| crystal | symmetry | system | experiment | method | remark | calculated band gap Eg [eV] |
|---|---|---|---|---|---|---|
| trigonal Y2Pt3PdAl2 | P3m1 | -0.5% uniaxial strain along [0001] | - | DFT-PBEsol | - | 0.00 |
| C15 NbCr2 | Fd-3m | at 3 GPa | - | rVV10 | - | 0.00 |
| rhombohedral Cd3Al2S5Se | R3 | on the lattice of Zn3Al2S5Se | - | DFT-HSE06 | - | 3.14 |
| BeP2 | P21/c | at 5 GPa | - | DFT-HSE06 | - | 1.68 |
| tetragonal PbWO4 | - | - | band gap 4.7 eV (thermoluminescence and photocurrent) | LC-ωPBE | - | 9.22 |
| cubic Ba2LaCoO6 | Fm-3m | - | - | r2SCAN+SOC | - | 0.00 |
| orthorhombic Mn2Co3NiAu2N | Fmm2 | -1.5% biaxial strain in the (001) plane | - | HSEsol | - | 0.00 |
| Ga2AlB2As5 | R3m | R3m order with 30% unlike pairs | - | DFT-r2SCAN | - | 0.37 |
| triclinic C12H11Cl3CoN6 | P-1 | at 2 GPa | - | OFR2 | - | 1.67 |
| tetragonal Tl2VSCl5 | I4mm | - | - | HSE12 | - | 2.35 |
| orthorhombic MoWTl2O8 | Cmmm | - | - | DFT-r2SCAN | - | 0.00 |
| cubic ScB3N4 | P-43m | - | - | DFT-r2SCAN | - | 3.32 |
| monoclinic In5GaP6 | C2/m | - | - | DFT-PBEsol | - | 0.00 |
| tetragonal Ti3Mo4 | I4/mmm | +1.6% biaxial strain in the (001) plane | - | DFT-HSE06 | - | 0.00 |
| Y2O3 | Pbca | on the lattice of In2O3 | unstrained Y2O3 (cubic, Ia-3): band gap 5.6 eV | DFT-HSE06 | - | 6.41 |
| trigonal Ti6In2N | P-3m1 | at 4.5 GPa | - | vdW-DF-C09 | - | 0.00 |
| tetragonal V2PdCu | P4/mmm | +1.5% shear strain between [001] and [110] | - | DFT (LDA) | - | 0.00 |
| hexagonal Sr2CuZn2Sb3 | P63/mmc | at 1 GPa | - | HSE12 | - | 0.35 |
| orthorhombic Ag2GeTe3 | Cmc21 | -4.5% biaxial strain in the (100) plane | unstrained Ag2GeTe3 (phase not stated): band gap 0.25 eV (thermal gap, transport) | SCAN0 | - | 1.50 |
| tetragonal RuMn | P4/mmm | - | - | DFT-HSE06 | doubtful: it relaxed to a cell whose proportions differ from the given one's by over 8% | 0.00 |
| Ta2Nb2VN5 | P-6m2 | +3% biaxial strain in the (0001) plane, other dimensions held | - | DFT-PBEsol | - | 0.00 |
| Hf4ZrS5Se5 | P3m1 | - | - | HSE06+D3 | - | 0.94 |
| rhombohedral BeHg4S5 | R3m | - | - | DFT-HSE06 | - | 0.83 |
| orthorhombic Li2Ba2AsBi | Pmma | - | - | DFT-HSE06 | - | 1.12 |
| orthorhombic VFeCoAg | Pmmm | - | - | WC | doubtful | 0.00 |
| rhombohedral B13C2 | R-3m | - | - | SCAN+rVV10 | - | 0.00 |
| hexagonal NiGaO3 | P63/mmc | - | - | DFT-HSE06 | - | 0.00 |
| trigonal AgIrS2 | P-3m1 | on the lattice of NaIrS2 | - | GW (G₀W₀@HSE06) | - | 1.30 |
| monoclinic C4H12Al2B12Cl12 | P21/c | at 3 GPa | - | HSE06+D3 | - | 4.39 |
| cubic CaZn7O12 | Im-3 | on the lattice of CaMn7O12 | - | HLE17 | - | 0.00 |
| monoclinic Ta4Se3S5 | Cm | Cm order with 50% unlike pairs | - | HSE06+D3(BJ) | - | 0.00 |
| monoclinic Mg3Sn3Se2Te4 | C2/m | +3% uniaxial strain along [001], other dimensions held | - | revTPSS | - | 0.22 |